cubic Fe<sub>5</sub>Mo<sub>3</sub> in Im-3m, No. 229 (biaxially strained by +3.6% in the (111) plane) was studied in DFT-PBE, where its mean density of states in a window of roughly ±0.2 eV centred on E<sub>F</sub> equals 1.095 states/eV per atom, its spin polarization ratio near the Fermi energy equals 41.20 %, its maximum local spin moment equals 2.577 Bohr magnetons, its elastic strain energy equals 34.81 meV atom⁻¹ and its mean in-plane stress (negative in compression) equals 11.34 GPa.
trigonal FeMoPAs in P3m1, No. 156 was studied in DFT-PBEsol, where its formation energy from the elements equals -0.43 eV atom⁻¹.
rhombohedral ordered Ga<sub>0.4</sub>Al<sub>0.6</sub>As in R3m, No. 160 was studied in SevenNet-0 (machine-learned potential) (remark: without LO-TO splitting), where its highest-frequency Γ mode without LO–TO splitting equals 308 cm^-1.
Within SevenNet-l3i5 (machine-learned potential), CdZnO2 in P3m1 (-1.5% biaxial strain in the (0001) plane) is found to have an elastic strain energy of 2.795 meV atom⁻¹ and a mean in-plane stress (negative in compression) of -2.064 GPa.
wurtzite CdTe in P63mc was studied in Stillinger-Weber (force field), where its average volume per atom equals 34.0 Å³ per atom. Experiment gives CdTe (F-43m) a volume of 34.01 Å³/atom (diffraction).
rhombohedral ordered Hg<sub>0.4</sub>Mg<sub>0.6</sub>S<sub>0.4</sub>Se<sub>0.6</sub> in R3m, No. 160 was studied in DFT-PBEsol, where its formation energy from the elements equals -0.83 eV atom⁻¹.
hexagonal NbMoN<sub>2</sub> in P-6m2, No. 187 was studied in DFT-PBE, where its formation energy from the elements equals -0.72 eV atom⁻¹.
Within DFT-PBEsol, Ga3AlP4 in Pmm2 (+3.38% shear strain between [100] and [010]) is found to have an elastic strain energy of 2.560 meV atom⁻¹ and a shear stress τ of 1.204 GPa.